Formula  Space group  System  Functional  Remark  Result  experimental value
monoclinic Zn₄SSe₃  No. 8  -  PBE  -  calculated largest energy gap near the Fermi level 1.459 eV; calculated electronic gap between occupied and empty levels 1.459 eV  -
beta-K₂CO₃  -  -  HSEsol  -  calculated largest energy gap near the Fermi level 5.687 eV; calculated electronic gap between occupied and empty levels 5.687 eV  -
CdI2-type SnSe₂  -  Se-site I, substituted fraction x = 1/18  PBE+D3(BJ)  -  calculated largest energy gap near the Fermi level 0.260 eV; calculated electronic gap between occupied and empty levels 0.000 eV  undoped SnSe2 (P-3m1): band gap 1.2 eV (300 K, optical absorption)
WTe2  -  sheet  PBE  -  calculated largest energy gap near the Fermi level 1.042 eV; calculated electronic gap between occupied and empty levels 1.042 eV  -
monoclinic LiGeTaO₅  No. 15  Ge-site Ga, substituted fraction x = 1/4  PBEsol  -  calculated largest energy gap near the Fermi level 3.799 eV; calculated electronic gap between occupied and empty levels 0.000 eV  -
tetragonal Cd₂SeTe  No. 115  -  PBE  -  calculated largest energy gap near the Fermi level 0.422 eV; calculated electronic gap between occupied and empty levels 0.422 eV  -
α-CdSO₄  -  -  HSE06  -  calculated largest energy gap near the Fermi level 5.309 eV; calculated electronic gap between occupied and empty levels 5.309 eV  -
orthorhombic Hf₂SrBaO₆  No. 65  O-site N (site 2 of 3), 8.33% N substitution  HSE06@PBE  -  calculated largest energy gap near the Fermi level 2.518 eV; calculated electronic gap between occupied and empty levels 1.887 eV; total magnetic moment per cell 1 μ_B; maximum local spin moment 0.249 μ_B  -
monoclinic W₃S₄Se₂  No. 8  neutral W vacancy (next to 5 S and 1 Se), supercell of 27 atoms  PBE  -  calculated largest energy gap near the Fermi level 0.648 eV; calculated electronic gap between occupied and empty levels 0.000 eV  -
rhombohedral TiSrO₃  No. 160  Ti-site vanadium, 25% V substitution  B3LYP  doubtful: the k-mesh, or the interpolation on it, may be too coarse  calculated largest energy gap near the Fermi level 2.180 eV; total magnetic moment per cell 0.500 μ_B; maximum local spin moment 0.426 μ_B  undoped TiSrO3 (Pm-3m): band gap 3.2 eV (298 K)
CuAu-ordered Ga₂PAs  -  -  r²SCAN  -  calculated largest energy gap near the Fermi level 1.548 eV; calculated electronic gap between occupied and empty levels 1.548 eV  Ga2PAs (alloy, F-43m): band gap 2.0 eV (300 K)
zinc-blende AlP  F-43m  In substituting for Al, 1 in 16  HSE06@PBE  -  calculated largest energy gap near the Fermi level 2.300 eV; calculated electronic gap between occupied and empty levels 2.300 eV  undoped AlP (zinc blende, F-43m): band gap 2.43 eV (298 K)
Sb₄SSe₂Te₃  -  Se-site Bi (6-fold site) in a sheet, substituted fraction x = 1/4  HSE06  doubtful  calculated largest energy gap near the Fermi level 0.652 eV; total magnetic moment per cell 0.497 μ_B; maximum local spin moment 0.103 μ_B  -
SnC  P63mc  N substituting for C (site 2 of 2), 6.25% N  PBE  -  calculated largest energy gap near the Fermi level 0.379 eV; calculated electronic gap between occupied and empty levels 0.000 eV  -
trigonal SrBa₂O₃  No. 164  -  PBE+D3(BJ)  -  calculated largest energy gap near the Fermi level 2.510 eV; calculated electronic gap between occupied and empty levels 2.510 eV  -
triclinic Mo₃WS₈  No. 1  Mo-site Sc (site 2 of 3), substituted fraction x = 1/12  PBE+rVV10L  -  calculated largest energy gap near the Fermi level 0.427 eV; calculated electronic gap between occupied and empty levels 0.000 eV  -